First-principles data

Formula  Space group  Theory  Remark  Result  expt.
Fe6N5  R-3m  DFT-r2SCAN  -  largest atomic moment 3.17 μB; magnetisation 0.00 T; size of the spin polarisation at Fermi level 0.0 %  -
EuNi4Cu  Cmmm  DFT-r2SCAN  -  calculated band gap 0.0 eV  -
Rb2YbPt6  R-3m  DFT-r2SCAN  -  net magnetic moment 0.2 μB/atom  -
Fr3MnO4  P21/m  r2SCAN+U  -  density 6.72 g/cm³; energy above competing phases -186 meV/atom  -
bismuth ferrite  Cm  r2SCAN+U  -  net magnetic moment 0.0 μB/atom  BiFeO3 (perovskite): saturation moment per atom = 0.01 μB (in a saturating field, 5 K, weak ferromagnetism of canted antiferromagnet, epitaxial film, SQUID magnetometry)
NaLaSb2  P-62m  DFT-HSE06  -  calculated least direct gap 1.03 eV  -
FeBrCl  Pmn21  r2SCAN+U+rVV10  -  formation energy -1.0 eV/atom  -
NaMnSeS  Pmmn  DFT-r2SCAN  -  largest atomic moment 3.67 μB; magnetisation 0.00 T; lead of parallel spins over the best other order -77 meV per magnetic atom  -
InSeF  P3m1  r2SCAN+rVV10  -  net magnetic moment 0.0 μB/atom  -
Mn2GeAs  P-6m2  DFT-r2SCAN  -  formation energy -0.3 eV/atom  -
Rb2HfTeO6  Fm-3m  DFT-r2SCAN  -  net magnetic moment 0.0 μB/atom  -
Na4CuMn5O10  C2/m  DFT-r2SCAN  the magnetic order is undecided  largest atomic moment 3.24 μB; magnetisation 0.00 T; lead of parallel spins over the best other order -29 meV per magnetic atom  -
vanadium(III) bromide  Ama2  a test of r2SCAN+U+rVV10's magnetic order (no splitting calculated)  -  mean altermagnetic splitting in HSE06 0.000 eV  -
Rb2KVF6  P21/c  r2SCAN+U  -  volume 17 Å³/atom  Rb2KVF6 (Fm-3m): volume = 17.36 Å³/atom (diffraction)
CoF4  P21/c  DFT-r2SCAN  -  density 3.68 g/cm³; energy above competing phases -50 meV/atom; cohesive energy 3.46 eV/atom  -
YVGe  I4/mmm  DFT-r2SCAN  -  net magnetic moment 0.0 μB/atom  -